Computed values

We ran r2SCAN+D4 on C2N2S [Cm] and found that its volumetric mass density is 1.43 g/cm3 and its E_hull (compound itself excluded from the hull) is 668 meV per atom. When La2Mn2O5N [C2] is calculated with r²SCAN, the cell volume per atom is 11.6 Å³ per atom. When GaTaO4 [P2_1] is calculated with r2SCAN+rVV10, the volumetric mass density is 8.53 g/cm3, the E_hull (compound itself excluded from the hull) is 66 meV per atom and the cohesive energy (E_coh) is 6.48 eV/atom. We ran HSE on Li4BeO2(O2) [Cmcm] and found that its calculated energy gap is 5.52 eV. When Na2FeO4 [Fd-3m] is calculated with r2SCAN+U, the cell volume per atom is 12.2 Å³ per atom. When Y3FeO6 [Amm2] (double counting: following, kelvin: 600) is calculated with PBEsol+DMFT at 600 K, the magnetic-ion character at the poorer band edge in DMFT, set to 0 if gapless or if a wide band determines the gap is 43 %. We ran r2SCAN+rVV10 on MgBe3Se4 [P-43m] and found that its magnetization M is 0.00 μB per atom. We ran rev-vdW-DF2 on HSBr [P21] and found that its E_f is -0.04 eV/atom. When Ac3AgGeS7 [P63] is calculated with HSE, the cell volume per atom is 25.1 Å³ per atom. We ran r²SCAN on LiCuMnTe2 [Fdd2] and found that its E_f is -0.55 eV/atom. When Ca9Ag5Si4 [P4/mmm] is calculated with r²SCAN, the E_f is -0.30 eV/atom. We ran DD-r2SCANH with spin-orbit coupling on NaSrAs [P-62m] and found that its calculated energy gap is 2.03 eV. We ran r²SCAN on ordered FeSe0.5S0.5 [P-6m2] and found that its cell volume per atom is 16.6 Å³ per atom. We ran HSE on Cs3BiBr6 [Fm-3m] and found that its calculated energy gap is 4.24 eV. When Ni6Ga2Si [P-62m] is calculated with GGA-PBE, the volumetric mass density is 8.23 g/cm3, the cohesive energy (E_coh) is 4.65 eV/atom and the N(E_F) is 0.64 per eV per atom. We ran HSE on tetragonal Na3PS4 [P-42_1c] and found that its calculated energy gap is 3.38 eV. When Na3PS4 (P-421c) is measured, the band gap is 4.05 eV (powder, UV-vis diffuse reflectance). When Ba2CrPaO6 [P4/mbm] (compare: structure) is calculated with RPBE against the same structure, the RPBE energy relative to the lower-energy structure reported for its trial is 35 meV per atom. We ran GGA-PBE on h-HfRuP and found that its magnetization M is 0.00 μB per atom. We ran r²SCAN on BaGeF6 [R-3m] and found that its E_f is -3.37 eV/atom. We ran r2SCAN+U on YFe2AsF4 [C2/m] and found that its E_f is -2.53 eV/atom. We ran r2SCAN+U on CuNiF5 [C2] and found that its cell volume per atom is 10.9 Å³ per atom. When SrCo2S2 [I4/mmm] (no spin) is calculated with r²SCAN, the volumetric mass density is 5.63 g/cm3, the cohesive energy (E_coh) is 4.20 eV/atom and the N(E_F) is 2.18 per eV per atom. When AcBi2NiReO9 [P21] is calculated with r2SCAN+U, the cell volume per atom is 14.1 Å³ per atom. When K2Fe2PdO5 [R32] is calculated with r²SCAN, the maximum local moment m_max is 3.50 μ_B, the magnetisation μ_0M is 0.00 T and the FM stabilisation energy against the most favourable competing order is -440 meV per magnetic atom.